First-principles data

crystal, symmetry, system, method, volume [Å3/atom], expt.
SrCuInS3, Cmcm, -, DFT-PBEsol, 20.1, -
Al2BAs3, I-4m2, +1.5% biaxial strain in the (001) plane, DFT-PBEsol, 20.0, -
Heusler ZrPd2Al, -, +3% (001) biaxial strain, DFT-PBEsol, 16.5, -
Pd2InGaSn2, P-4m2, -, hybrid DFT (HSE06), 21.1, -
CdZn2In2O6, R3m, +1.5% (11-20) biaxial strain, DFT (r2SCAN), 13.6, -
Ba2LuPO6, Fm-3m, -, hybrid DFT (HSE06), 12.5, -
dhcp copper, -, -, GFN1-xTB (tight binding), 14.0, Cu (Fm-3m): volume = 11.81 Å³/atom (diffraction)
B1 aluminum nitride, -, -3% (110) biaxial strain, DFT-PBEsol, 7.9, unstrained AlN (P63mc): volume = 10.43 Å³/atom (diffraction)
InGaAlN3, P3m1, pressurized to 10 GPa, DFT-PBEsol, 11.7, -
Co2RuSi2, Fmmm, -, r2SCAN+rVV10, 12.0, -
L12 Al3Y, -, -, rev-vdW-DF2, 19.2, -
PdB, Cmcm, -, DFT-PBEsol, 10.1, -
Ca2SrWO6, C2/m, -, DFT (r2SCAN), 14.0, -
L11 PdPt, -, -, DFT-PBEsol, 14.7, -
InAuNiSn, P3m1, +0.75% biaxial strain in the (11-20) plane, r2SCAN+rVV10, 19.4, -
bismuthinite (Bi2S3), Pnma, -, r2SCAN+D3(BJ), 25.0, volume = 25.36 Å³/atom (diffraction)
cristobalite-like boron phosphate, -, -, PET-OMAD-S (machine-learned potential), 10.7, volume = 10.38 Å³/atom (diffraction)
Y2NiGa, P4/mmm, -, DFT-PBEsol, 20.3, -
VIr2Zn, P4/mmm, pressurized to 4 GPa, PET-MAD-S 1.6 (machine-learned potential), 13.5, -
BaPdAs, P-6m2, -, PET-OMat-S (machine-learned potential), 26.9, -
AuCu5, P4/mmm, -, SG4, 12.4, -
CaNiPd, Imma, -, DFT-PBEsol, 16.5, -
InGaZnO4 (IGZO), R3m, -1% (10-10) biaxial strain, DFT-PBEsol, 11.5, -
In4PSb3, P3m1, -, HSE12+SOC, 32.3, -
Ba2SSe, R-3m, under uniaxial strain of -1.6% in the [0001] direction, DFT (r2SCAN), 34.6, -
La2PdCuGe2, P-6m2, pressurized to 3 GPa, DFT (r2SCAN), 21.9, -
Sc3Zr, Pmm2, -, SOGGA, 23.1, -
BaRuNiAs2, I-4m2, -, AM05, 19.9, -
Ti2PtAu, P4/mmm, -, DFT-PBEsol, 15.5, -
MgSiO3 (magnesium metasilicate), P21/m, -, DFT (LDA), 10.8, MgSiO3 (Pbca): volume = 10.42 Å³/atom (diffraction)
CaZnAsN, P4/nmm, -, DFT (r2SCAN), 17.2, -
Ruddlesden–Popper Cs3Cd2Cl7, -, -, SevenNet-0 (machine-learned potential), 33.2, -